DFT results

Task: estimate the r2SCAN-L result for lead selenide (Cmcm).
Answer: volume 30.1 Å³/atom
Experiment gives PbSe (Fm-3m) a volume of 28.71 Å³/atom (diffraction).

Q: What does PBEsol give for intermetallic PtCu5 (C2/m)?
A: The volume is 12.1 Å³/atom.

Q: What does MEAM (force field) give for intermetallic Co2Ni3Al2 (C2/m)?
A: The volume is 11.6 Å³/atom.

Q: What does PET-MAD-S 1.6 (machine-learned potential) give for intermetallic ScTi2Zn6 (P6/mmm)?
A: The volume is 15.5 Å³/atom.